Crystal; Space group; System; Theory; Remark; Result; lab value
TaSn2S4Se2; P-3m1, no. 164; -; SCAN; -; density of states N(E) averaged over approximately EF ± 0.2 eV 0.239 states/eV per atom; -
Ni; Im-3m; -; GGA-PBEsol; -; "density of states N(E) averaged over approximately EF ± 0.2 eV 1.656 states/eV per atom; average Fermi velocity 2.692 10⁵ m/s; electron spin polarization in an energy window around EF -60.81 %; maximum spin magnetic moment on a single atom 0.540 μB"; Ni (Fm-3m): ordered moment 0.62 μB (for Ni, neutron scattering)
MnFe2Co; Pmmm, no. 47; -; GGA-PBE; doubtful; "density of states N(E) averaged over approximately EF ± 0.2 eV 1.067 states/eV per atom; average Fermi velocity 2.879 10⁵ m/s; electron spin polarization in an energy window around EF -14.66 %; maximum spin magnetic moment on a single atom 2.197 μB"; -
delta-WN; P-6m2; -; optB88-vdW; -; "density of states N(E) averaged over approximately EF ± 0.2 eV 0.529 states/eV per atom; average Fermi velocity 6.858 10⁵ m/s; total energy per atom referenced to the wurtzite (B4) structure -0.92 meV atom⁻¹"; -
CoNiGeSi; P21/m; +2% biaxial strain in the (010) plane; revPBE; -; "density of states N(E) averaged over approximately EF ± 0.2 eV 0.442 states/eV per atom; strain-induced change in total energy 3.986 meV atom⁻¹; ⟨σ∥⟩ (tension positive) 2.735 GPa"; -
AgCuSnSe3; Cm, no. 8; [100] axis strained by +1.5%, remaining dimensions unchanged; PBE+D3; -; "density of states N(E) averaged over approximately EF ± 0.2 eV 0.107 states/eV per atom; strain-induced change in total energy 1.566 meV atom⁻¹; σ (uniaxial, tension positive) 1.274 GPa"; -
CaIn2Si2; P4mm, no. 99; [001] axis strained by +1.5%, remaining dimensions unchanged; PBE+D4; -; "density of states N(E) averaged over approximately EF ± 0.2 eV 0.168 states/eV per atom; strain-induced change in total energy 1.099 meV atom⁻¹; σ (uniaxial, tension positive) 0.909 GPa"; -
TiCoNiSi3; R3m, no. 160; -; GGA-PBE; -; density of states N(E) averaged over approximately EF ± 0.2 eV 0.470 states/eV per atom; -
Ti3Se4Te2; P-3m1, no. 164; -; r2SCAN meta-GGA; -; density of states N(E) averaged over approximately EF ± 0.2 eV 0.332 states/eV per atom; -
MnNi3; Pmmm, no. 47; -; GGA-PBEsol; -; "density of states N(E) averaged over approximately EF ± 0.2 eV 1.244 states/eV per atom; average Fermi velocity 2.017 10⁵ m/s; electron spin polarization in an energy window around EF -28.32 %; maximum spin magnetic moment on a single atom 3.260 μB"; MnNi3 (Pm-3m): ordered moment 3.18 μB (for Mn, ordered alloy, average Mn moment)
Ti4C3N; Pm-3m, no. 221; uniaxially strained by -1.5% along [001]; GGA-PBEsol; -; "density of states N(E) averaged over approximately EF ± 0.2 eV 0.219 states/eV per atom; strain-induced change in total energy 3.861 meV atom⁻¹; σ (uniaxial, tension positive) -8.653 GPa"; -
Co2FeIn; P4/mmm, no. 123; -; GGA-PBE; doubtful; "density of states N(E) averaged over approximately EF ± 0.2 eV 0.373 states/eV per atom; electron spin polarization in an energy window around EF 17.05 %"; -
GeSi3C; Cm; -; r2SCAN meta-GGA; -; density of states N(E) averaged over approximately EF ± 0.2 eV 0.034 states/eV per atom; -
ordered ReSe0.5Te1.5; P3m1, no. 156; -; r²SCAN+rVV10; -; "density of states N(E) averaged over approximately EF ± 0.2 eV 0.461 states/eV per atom; electron spin polarization in an energy window around EF 65.00 %; maximum spin magnetic moment on a single atom 1.026 μB"; -
VFe3N; P4/mmm; -0.5% biaxial strain in the (110) plane; GGA-PBEsol; doubtful; "density of states N(E) averaged over approximately EF ± 0.2 eV 0.942 states/eV per atom; electron spin polarization in an energy window around EF -5.70 %; maximum spin magnetic moment on a single atom 2.220 μB; strain-induced change in total energy 0.814 meV atom⁻¹; ⟨σ∥⟩ (tension positive) -2.598 GPa"; -
Pt3PdGeSi3; Pm; -1% uniaxial strain along [100]; GGA-PBE; -; density of states N(E) averaged over approximately EF ± 0.2 eV 0.234 states/eV per atom; -